Simulation summary

Q: What does mBJ give for YScSbAsO8 (space group I-4m2)?
A: The computed band gap E_g is 4.6 eV.

Task: estimate the optB88-vdW result for Ca6SeSTe4 (space group C2/m).
Answer: computed band gap E_g 1.5 eV

Q: What does r2SCAN meta-GGA give for In7AlP8 (space group R3m)?
A: The computed band gap E_g is 1.2 eV.

Q: What does HSE06 hybrid DFT give for BaCa2As2 (space group P-3m1) (on the lattice of BaCa2P2)?
A: The computed band gap E_g is 2.1 eV.

Experiment gives unstrained TiTe2 (P-3m1) a band gap of 0 eV (metallic, no gap).
Q: What does HSE06+D3(BJ) give for TiTe2 (space group P63mc) (+4.5% biaxial strain in the (0001) plane, other dimensions held)?
A: The computed band gap E_g is 0.0 eV.

Task: estimate the DFT-LDA result for rock-salt sodium hydride.
Answer: computed band gap E_g 3.5 eV

Q: What does SCAN0 give for MgHgTe2 (space group I-42d)?
A: The computed band gap E_g is 2.2 eV.

Q: What does HSE06 hybrid DFT give for Ti2TaNbC4 (space group Pmm2)?
A: The computed band gap E_g is 0.0 eV.

Task: estimate the r2SCAN meta-GGA result for ScGaAl2N4 (space group Cmmm) ((100) biaxial strain, ε_∥ = +2%, ε_⊥ = 0).
Answer: computed band gap E_g 2.6 eV

Experiment gives unstrained MgGeP2 (sphalerite, F-43m) a band gap of 2.0 eV.
Task: estimate the HSE06 hybrid DFT result for MgGeP2 (space group I-42d) (+0.8% uniaxial strain along [001]).
Answer: computed band gap E_g 2.2 eV

Q: What does SCAN give for Sc3GaO6 (space group Cmc21) (12 GPa)?
A: The computed band gap E_g is 4.6 eV.

Q: What does DFT (PBEsol) give for Rh3Cu6InSn2 (space group C2/m) (+4.5% shear, axes [010] and [100])?
A: The computed band gap E_g is 0.0 eV.

Q: What does evGW0@PBEsol give for AgBS2 (space group C2/c)?
A: The computed band gap E_g is 2.7 eV.

Q: What does HSEsol give for Hf2V3Co (space group R-3m) (uniaxially strained by +2% along [11-20])?
A: The computed band gap E_g is 0.0 eV.

Measurements on AgAlS2 (chalcopyrite, I-42d) find a band gap of 3.13 eV.
Q: What does HSE06 hybrid DFT give for silver aluminium sulfide (space group C2/c) (remark: doubtful: it relaxed to a cell whose proportions differ from the given one's by over 8%)?
A: The computed band gap E_g is 2.9 eV.

Q: What does HSE06 hybrid DFT give for CaAuSi (space group P4/nmm)?
A: The computed band gap E_g is 0.0 eV.

Task: estimate the DFT (PBEsol) result for Zn2Sn2As3Sb (space group C2).
Answer: computed band gap E_g 0.0 eV

Task: estimate the HSE06 hybrid DFT result for ZrNiCuAl (space group F-43m) (+0.75% biaxial strain parallel to (001)).
Answer: computed band gap E_g 0.0 eV

Q: What does HSE06 hybrid DFT give for ZrCu3 (space group P63/mmc)?
A: The computed band gap E_g is 0.0 eV.

Q: What does DD-r²SCANH give for Cs2K2CdP2 (space group R-3m)?
A: The computed band gap E_g is 1.9 eV.

Q: What does DFT-LDA give for SnGe2Si2 (space group Cm) (remark: doubtful: the gap is so narrow that the bands may be crossed or inverted)?
A: The computed band gap E_g is 0.1 eV.

Q: What does HSE06 hybrid DFT give for Sr2PbS3 (space group P-3m1)?
A: The computed band gap E_g is 2.8 eV.

Task: estimate the r2SCAN meta-GGA result for germanium carbide (space group R-3m) (-0.5% biaxial strain parallel to (0001)).
Answer: computed band gap E_g 0.6 eV

Task: estimate the HSE06 hybrid DFT result for Sr2AlNbO6 (space group Fm-3m).
Answer: computed band gap E_g 4.5 eV

Q: What does HSE06 hybrid DFT give for InAsO3 (space group R3m)?
A: The computed band gap E_g is 4.2 eV.

Q: What does HSE06 hybrid DFT give for Hf3V3C5N (space group P4/mmm)?
A: The computed band gap E_g is 0.0 eV.

Q: What does LMBJ give for pseudocubic Si3P4 (space group P-43m) (+0.75% biaxial strain parallel to (110))?
A: The computed band gap E_g is 0.8 eV.

Q: What does LDA (VWN) give for magnesium hexafluorostannate (space group Fm-3m)?
A: The computed band gap E_g is 4.9 eV.

Task: estimate the HSE06 hybrid DFT result for ScHgZnAl (space group F-43m).
Answer: computed band gap E_g 0.0 eV

Task: estimate the B3LYP result for CsLuO2 (space group P63/mmc) (using the RbLuO2 cell parameters).
Answer: computed band gap E_g 4.5 eV

Task: estimate the HSE06 hybrid DFT result for NiAl4Ge (space group P4/mmm).
Answer: computed band gap E_g 0.0 eV

Task: estimate the r2SCAN meta-GGA result for Nb5In (space group P4/mmm) (+1.2% biaxial strain in the (001) plane).
Answer: computed band gap E_g 0.0 eV